DFT results

Al6NbTa (Cmmm, orthorhombic), W-on-Nb substitution, in-plane biaxial strain of -0.75%, (010)-oriented ({001} in the tetragonal setting), 1 of 4 sites doped / optB88-vdW / density of states within about 0.4 eV of the Fermi level 0.173 states/eV per atom
(11-20)-oriented CoIr surface (R-3m, rhombohedral), film thickness 5.2 Å / DFT-LDA / mean distance to the nearest neighbour 2.427 Å / distance between the film's outermost nuclei 3.628 Å / shortest distance between two atoms 2.393 Å
(100)-oriented SnHfO4 surface (Cmmm, orthorhombic), film thickness 6.7 Å / DFT (PBE) / electron affinity 5.8 eV
Pb2SSe (P4mm, tetragonal), Ag-on-Pb substitution (next to 2 S and 4 Se), 1/16 substitution / DFT (PBEsol) / calculated gap between filled and empty levels 0.000 eV
(11-20)-oriented Al2InBP4 surface (P3m1, trigonal), film thickness 5.6 Å / r2SCAN meta-GGA / calculated smallest direct gap 0.699 eV
ε-InSe (P-6m2), sheet, 2 layers / rSCAN / hole mass (harmonic mean over directions) 2.325 m_e
(11-20)-oriented InBAs2 surface (R3m, rhombohedral), film thickness 7.6 Å / DFT-LDA / electron affinity 4.5 eV
anatase-type ZrO2 (I41/amd), (001) surface, 13.5 Å film / rigid-ion Morse (force field) / surface energy 1.7 J/m2; vs observed: ZrO2 (monoclinic, P21/c): mean surface energy = 1.9 J/m² (surface enthalpy, derived from calorimetric data)
Al4GeO8 (C2/m), (001) surface, 22.8 Å film / DFT (PBE) / ionization energy 6.6 eV
MoTaN2 (P-3m1, trigonal) / LAK / density of states within about 0.4 eV of the Fermi level 0.380 states/eV per atom
(101)-oriented NiW surface (P4/mmm, tetragonal), film thickness 10.8 Å / DFT (PBEsol) / surface energy 2.7 J/m2
Suzuki phase MnNa6Cl8 / DFT-LDA / volume 22 Å³/atom; vs observed: volume = 23.59 Å³/atom (diffraction)